Computed values

formula  space group  system  method  result  measured
GaGeI5  P-1  -  r2SCAN+D4  net magnetic moment 0.00 μB/atom  -
monoclinic NaOsB2O6  P2_1, monoclinic  -  r2SCAN meta-GGA  density 4.70 g/cm³; energy above competing phases 32 meV/atom; cohesive energy 5.86 eV/atom  -
Heusler Co2TiGa  -  -  DFT (PBE)  largest atomic moment 0.62 μB; magnetisation 0.24 T; size of the spin polarisation at Fermi level 95 %; lead of parallel spins over the best other order 12 meV per magnetic atom  saturation moment per atom 0.1875 μB
rhombohedral Nb2VC2  R-3m, rhombohedral  -  r2SCAN meta-GGA  net magnetic moment 0.00 μB/atom  -
monoclinic SnP2S6  C2, monoclinic  -  HSE06+D3  theoretical band gap 2.16 eV  SnP2S6 (layered rhombohedral R3): band gap 2.3 eV (single crystal, UV-Vis-NIR transmission)
trigonal Rb2Sr4PbBi2  P-3m1, trigonal  -  r2SCAN meta-GGA  density 4.52 g/cm³; energy above competing phases 13 meV/atom; cohesive energy 2.58 eV/atom  -
FeCrO2(OH)2  P21  -  r2SCAN+U  formation energy -1.70 eV/atom  -
BaNi3In5  P6/mmm  -  r2SCAN meta-GGA  volume 23.1 Å³/atom  -
La2MnVO6  C2/m  double counting: following, kelvin: 600  PBEsol+DMFT at 600 K  magnetic ions' share of the states at the poorer edge of that gap 80 %  -
orthorhombic Mg2MnO4  Cmmm, orthorhombic  -  r2SCAN+U  net magnetic moment 0.00 μB/atom  -
CaC2O5  R-3c  -  r2SCAN meta-GGA  density 3.09 g/cm³; energy above competing phases 414 meV/atom; cohesive energy 5.54 eV/atom  -
C15 Laves phase CeIr2  -  -  r2SCAN meta-GGA  formation energy -0.82 eV/atom  -
cubic K6CaSi8  Pa-3, cubic  -  r2SCAN meta-GGA  formation energy -0.13 eV/atom  -
hexagonal LuNi3B2  P6/mmm, hexagonal  -  r2SCAN meta-GGA  bulk modulus 211 GPa  -
monoclinic VO2  Cm, monoclinic  -  r2SCAN+U  volume 9.8 Å³/atom  VO2 (P21/c): volume 9.79 Å³/atom (diffraction)
Nb4Co7Ga2Ge2  Fmm2  -  r2SCAN meta-GGA  density 8.81 g/cm³; cohesive energy 5.12 eV/atom; states at Fermi level 0.145 per eV per atom  -
BiNiReO6  P-1  -  r2SCAN+U  theoretical least direct gap 2.47 eV  -
orthorhombic CsAuTe  Pmma, orthorhombic  -  r2SCAN+rVV10  density 6.51 g/cm³; energy above competing phases -57 meV/atom; cohesive energy 3.16 eV/atom  -
cubic ScVNiAl  F-43m, cubic  -  DFT (PBE)  density 4.94 g/cm³; energy above competing phases 208 meV/atom; cohesive energy 4.69 eV/atom; states at Fermi level 0.08 per eV per atom  -
Li2TaSbO6  Pnn2  -  HSE06 hybrid DFT  theoretical least direct gap 4.99 eV  -
rhombohedral TlSrPbTaO6  R3, rhombohedral  -  DD-r2SCANH with spin-orbit coupling  theoretical band gap 1.97 eV  -
hexagonal GaP3O9  P-6c2, hexagonal  -  r2SCAN meta-GGA  net magnetic moment 0.00 μB/atom  -
LiAc2OsO6  P21/c  -  r2SCAN meta-GGA  largest atomic moment 1.33 μB; magnetisation 0.00 T; lead of parallel spins over the best other order -36 meV per magnetic atom  -
tetragonal LiAlSiS4  I-4, tetragonal  -  HSEsol  theoretical least direct gap 4.14 eV; density 2.24 g/cm³; energy above competing phases 20 meV/atom  -
tetragonal TaBO4  P4/nbm, tetragonal  -  r2SCAN meta-GGA  theoretical band gap 1.93 eV  -
tetragonal FeClF2  P4_2/mnm, tetragonal  element: Fe  r2SCAN+U+V  mean U by linear response in r2SCAN 4.40 eV; mean V to the ligands by linear response in r2SCAN 0.52 eV  -
orthorhombic Ag2Se  Cmcm, orthorhombic  -  r2SCAN+D4  formation energy -0.10 eV/atom  Ag2Se (P212121): formation enthalpy -9 kcal/mol (298 K)
orthorhombic Ba2TaO3N  Immm, orthorhombic  -  DD-r2SCANH with spin-orbit coupling  theoretical band gap 2.32 eV  -
LiCoO2  C2/m  -  r2SCAN meta-GGA  formation energy -1.63 eV/atom  LiCoO2 (R-3m): formation enthalpy -679.6 kJ/mol (powder, 300 K)
orthorhombic Sr2SeI2  Pnma, orthorhombic  -  HSE06 hybrid DFT  theoretical band gap 3.13 eV  -
monoclinic AlBO3  P2_1/c, monoclinic  -  r2SCAN meta-GGA  density 3.69 g/cm³; cohesive energy 6.58 eV/atom  -
orthorhombic BiCoO3  Pnma, orthorhombic  -  r2SCAN+U  density 8.90 g/cm³; energy above competing phases 101 meV/atom  -